With AM05, we obtain for Ag2Sb2Se5S [Cm] a volume of 27.3 Å³ per atom.

Calculations on Ca2Al3 [Fdd2] with PET-MAD-S 1.6 (machine-learned potential) yield a volume of 24.6 Å³ per atom.

With r2SCAN meta-GGA, we obtain for Y3RhNi [P21/m] a volume of 23.0 Å³ per atom.

With MACE-MPA-0 (machine-learned potential), we obtain for BaCaSi [Pnma] a volume of 32.9 Å³ per atom.

Calculations on TiMo2 [I4/mmm] with r²SCAN+SOC yield a volume of 15.7 Å³ per atom.

With GGA-PBEsol, we obtain for CuGeAsSe [R3m] a volume of 21.4 Å³ per atom.

With r2SCAN meta-GGA, we obtain for BaSr3Ge2As4 [P21] a volume of 28.9 Å³ per atom.

With r2SCAN meta-GGA, we obtain for Nb2C [Pnma] a volume of 14.1 Å³ per atom.

With GGA-PBEsol, we obtain for Fe2CoPt2Ni [P4mm] a volume of 12.5 Å³ per atom.

Calculations on Hf3ZrPd4Ge4 [Cm] with PET-OMAD-S (machine-learned potential) yield a volume of 17.1 Å³ per atom.

Calculations on EuZnIn [Imm2] with PET-OMat-S (machine-learned potential) yield a volume of 25.6 Å³ per atom.

Calculations on TaNbCrRu [P4mm] with MACE-MPA-0 (machine-learned potential) yield a volume of 15.4 Å³ per atom.

Calculations on AgSbF4 [P4/mmm] with PET-MAD-S 1.6 (machine-learned potential) yield a volume of 14.6 Å³ per atom.

With PET-MAD-S 1.6 (machine-learned potential), we obtain for Ba4SnGeP4 [P21] a volume of 31.0 Å³ per atom.

With PET-OMat-S (machine-learned potential), we obtain for Hf2VZn [P4/mmm] a volume of 18.2 Å³ per atom.

With PET-OMat-S (machine-learned potential), we obtain for Hf4AlC2Te [P-6m2] a volume of 17.3 Å³ per atom.

Calculations on kesterite Cu2ZnGeTe4 with PET-MAD-S 1.6 (machine-learned potential) yield a volume of 27.3 Å³ per atom.

With r2SCAN meta-GGA, we obtain for pyrochlore lutetium digermanate [Fd-3m] a volume of 10.8 Å³ per atom. As measured, Lu2Ge2O7 (P41212) has a volume of 12.57 Å³/atom (diffraction).

Calculations on Ca2SnS2O2 [Pbam] with GGA-PBEsol yield a volume of 17.8 Å³ per atom.

Calculations on AgIn5Se8 [P-42m] with GGA-PBEsol yield a volume of 27.7 Å³ per atom. Experiment gives AgIn5Se8 (P-42m) a volume of 27.86 Å³/atom (diffraction).

With PET-OMAD-S (machine-learned potential), we obtain for Ru4Pd4SbAs3 [P-43m] a volume of 16.2 Å³ per atom.

Calculations on Pd3Mg [Fmmm] with DFT-LDA yield a volume of 14.5 Å³ per atom.

Calculations on cubic perovskite cesium cadmium tribromide [Pm-3m] with PET-OMAD-S (machine-learned potential) yield a volume of 33.0 Å³ per atom. Experimentally, it has a volume of 30.28 Å³/atom (diffraction).

With EAM (force field), we obtain for Pt3Cu4 [C2/m] a volume of 12.5 Å³ per atom.

With PBEsol0, we obtain for NaTiAlTaO6 [R3] a volume of 11.3 Å³ per atom.

Calculations on Mg2LaAu4Zn [R-3m] with GGA-PBEsol yield a volume of 19.6 Å³ per atom.

Calculations on MnPd4 [I4/m] with r2SCAN meta-GGA (remark: not the ground state) yield a volume of 15.0 Å³ per atom.

Calculations on AlCu [P21/m] with PET-OMAD-S (machine-learned potential) yield a volume of 13.3 Å³ per atom. Experimentally, AlCu (C2/m) has a volume of 14.03 Å³/atom (diffraction).

With MACE-MPA-0 (machine-learned potential), we obtain for iron pernitride [Pnnm] (remark: doubtful: it relaxed to a cell whose proportions differ from the given one's by over 8%) a volume of 7.9 Å³ per atom.

Calculations on CdS [R3m] with HSE06 hybrid DFT yield a volume of 25.5 Å³ per atom. Experimentally, CdS (F-43m) has a volume of 24.81 Å³/atom (diffraction).

Calculations on Mn2Co3CuNi2 [Fmmm] with BEEF-vdW (remark: doubtful) yield a volume of 11.7 Å³ per atom.

Calculations on Ti2Fe3Pt4 [C2/m] with GGA-PBEsol yield a volume of 13.8 Å³ per atom.